Calculated properties

Within PET-OMat-S (machine-learned potential), W3MoO12 (space group P4/mmm) (-1% biaxial strain in the (110) plane) is found to have an E(ε) − E(0) of 3.676 meV/atom and a direction-averaged in-plane stress σ_ip (positive for tension) of -4.206 GPa.
CdI₂ (space group P4₂/nmc) was studied in r2SCAN+D3(BJ), where its K_0 equals 13 GPa. In experiments on CdI2 (CdI2 type, P-3m1), the bulk modulus is 18.04 GPa (298 K, isothermal, Hill average from single-crystal constants, Brillouin scattering).
Within PBEsol, MnCdCu₄Si₂Se₈ (space group Pm) is found to have an electron effective mass m* of 0.08 m_e.
Within PBEsol, double perovskite Na₂LiAlH₆ (-1% uniaxial strain along [110]) is found to have an E(ε) − E(0) of 0.281 meV/atom and a uniaxial tensile stress (negative in compression) of -0.737 GPa.
Within PET-OMAD-S (machine-learned potential), Hg₂Zn₂SeTe₃ (space group Pm) (+2% biaxial strain in the (001) plane) is found to have a cell volume per atom of 30.4 Å³ per atom.
Within HSE06, SnSiO4 (space group P21/c) is found to have a calculated E_g (direct) of 3.994 eV.
Within r²SCAN, Ge2Sb2O5 (space group P-3m1) is found to have a calculated E_gap of 0.00 eV.
Within PET-OMat-S (machine-learned potential), sphalerite (ZnS) is found to have a longitudinal wave velocity of the polycrystalline aggregate of 5.341 km s⁻¹, an aggregate shear-wave velocity V_S of 2.896 km s⁻¹ and a Θ_D (elastic) of 353.2 K. As measured, it has a longitudinal speed of sound of 5.4 km/s (from the elastic moduli and density), a transverse speed of sound of 2.56 km/s (sphalerite, mean value for mineral) and a Debye temperature of 339 K (calorimetric, low-temperature heat capacity).
Within LDA, HfSi₄C₅ (space group P3m1) is found to have a calculated E_g (direct) of 1.136 eV.
MnFeCo₃Ni₃ (space group P4mm) (+2% uniaxial strain along [110]) was studied in PBEsol, where its unit-cell parameter a equals 3.522 Å, its c equals 6.876 Å, its crystal density equals 9.030 g/cm³, its mean NN distance equals 2.445 Å, its shortest bond length from Ni to its first coordination sphere equals 2.449 Å and its maximum distance from Ni to its first-shell neighbors equals 2.513 Å.
FeNi (space group R-3m) was studied in PW91, where its N(E) within ~0.2 eV of E_F equals 0.906 states/eV per atom, its average Fermi velocity equals 3.464 10⁵ m/s, its spin polarization ratio near the Fermi energy equals -65.44 %, its max. atomic spin moment m_s equals 2.613 μ_B and its E − E(CsCl-type) equals -57.10 meV/atom. Measurements on Fe0.5Ni0.5 (alloy, Fm-3m) find an ordered moment of 2.6 μB (for Fe, neutron diffraction and magnetometry).
CdZnW₂O₈ (space group P2) (+3% biaxial strain in the (010) plane) was studied in HSE06@PBE, where its calculated E_g (direct) equals 4.748 eV.